Calculated properties

MoTa$_{5}$ in No. 2 / r2SCAN meta-GGA / V/N: 17.6 Å^3/atom
ordered In$_{0.5}$Ga$_{0.5}$P$_{0.75}$Sb$_{0.25}$ in No. 38 / DFT (PBEsol) / compression modulus: 65 GPa
SnGe4 in R3m, +1.6% uniaxial strain along [0001] / PET-OMat-S (machine-learned potential) / V/N: 26.7 Å^3/atom
MoV$_{2}$S$_{5}$Te in No. 156, in the W$_{2}$MoS$_{5}$Te lattice / HSE06+D3(BJ) / DOS near E$_{F}$ (about ±0.2 eV): 0.084 states/eV per atom / spin polarization P close to the Fermi level: 15.98 % / maximum local spin moment: 1.279 Bohr magnetons
PdKCsO$_{2}$ in No. 12 / r2SCAN meta-GGA / lowest zone-center optical phonon frequency (negative if imaginary): 53.69 cm-1
Al$_{2}$Te$_{3}$ (aluminum telluride) in No. 9, at p = 1.5 GPa / HSE06 hybrid DFT / computed smallest valence-to-conduction band gap at the same k-point: 2.196 eV; vs measured: Al2Te3 (hexagonal, P63mc) at ambient pressure: band gap = 2.3 eV
TiCu$_{4}$Te$_{4}$ in No. 121, at p = 4 GPa / HSE06 hybrid DFT / computed energy gap: 1.54 eV
HfIr2Zn in P4/mmm / HSE06 hybrid DFT / computed energy gap: 0.00 eV
TlPbTeI in R3m / WC (remark: doubtful) / conduction-band effective mass: 0.26 m₀
Nb3Au in Pm-3n / WC / V/N: 17.5 Å^3/atom; vs measured: volume = 17.73 Å³/atom (diffraction)
MnTe (manganese telluride) in No. 216 / DFT-LDA (remark: without LO-TO splitting) / highest phonon wavenumber at q = 0 (without LO–TO splitting): 195 cm-1; vs measured: MnTe (F-43m): highest zone-centre phonon = 190 cm⁻¹ (film, 17 K, Raman scattering)
Y$_{4}$AsP$_{2}$Se in No. 10 / r²SCAN+SOC / E$_{form}$: -1.99 eV atom⁻¹